Tl2VF6 in Fm-3m
functional: SCAN+rVV10
DOS within ~0.4 eV of E_F: 0.462 states/eV per atom
DOS spin polarization near E_F: 100 %
largest local magnetic moment (spin contribution): 1.016 Bohr magnetons

RhPtGe in F-43m, no. 216, neutral Rh(Ge), 24-atom supercell, referenced to the pure elements
functional: r2SCAN-L
remark: doubtful: it includes the strain energy of another functional's geometry
E_f: 3.39 eV

Ca3InN3 in P63/m, (0001) surface, 7.5 Å film
functional: DFT-r2SCAN
CBM depth below vacuum: 2.87 eV

Zr3CN in R3m
functional: DFT-HSE06
remark: doubtful: the average over energy may be far from the value at the Fermi level itself, and can even change the other way
DOS within ~0.4 eV of E_F: 0.433 states/eV per atom

Hg2AsCl2 in C2/m, neutral Hg vacancy (next to 1 As and 1 Cl), 40-atom cell, from the pure elements
functional: DFT-r2SCAN
E_f: 3.38 eV

ZnO(001) surface in Pbca, no. 61, t_film = 8.4 Å
functional: DFT-r2SCAN
ionization potential (IP): 6.14 eV
experimental value: ZnO (P63mc): ionisation energy 8 eV (approximate)

TiCr2AlC2 in P63/mmc
functional: DFT-r2SCAN
lattice parameter a: 2.964 angstrom
lattice parameter c: 17.79 angstrom
experimental value: a = 2.926, c = 17.867 Å (295 K, powder X-ray diffraction)

YSi3 in I4/mmm, no. 139
functional: optB88-vdW
DOS within ~0.4 eV of E_F: 0.372 states/eV per atom

NbWMn4 in F-43m, no. 216, Zr(W), substitution level 1/4
functional: PET-OMat-S (machine-learned potential)
ΔE_sub: -0.27 eV

Sn2HgBi2(001) surface in P-1, no. 2, t_film = 11.5 Å
functional: DFT-r2SCAN
E_vac − E_F: 4.11 eV

ZrNbSb(100) surface in Pnma, no. 62, t_film = 11.0 Å
functional: DFT-PBEsol
DOS within ~0.2 eV of E_F: 0.733 states/eV per atom

Ni3Fe3Cu2 in Cmmm
functional: DFT-PBEsol
magnetization M: 1.24 μB per atom

Cs2SnCl4Br2 in I4/mmm, (100) surface, 7.5 Å film
functional: HSEsol
calculated minimum vertical band gap: 3.739 eV

1:2 ordered perovskite Ba3MgTa2O9, Hf(Ta), substitution level 1/6
functional: DD-RSH-CAM
net magnetic moment of the simulation cell (spin only): 1 Bohr magnetons

Rb2SnAs2 in Ibam, no. 72, Te(As), substitution level 1/12
functional: DFT (LDA)
remark: doubtful: the moment doesn't fit the electron count, so bands are partly filled on this k-mesh
net magnetic moment of the simulation cell (spin only): 0.659 Bohr magnetons
largest local magnetic moment (spin contribution): 0.089 Bohr magnetons

Ta2Sn4Pt2PSe15 in Cm, close pair
functional: rVV10
remark: doubtful: the reference from which the result counts may be unsound
pair interaction energy (negative = attractive): -0.217 eV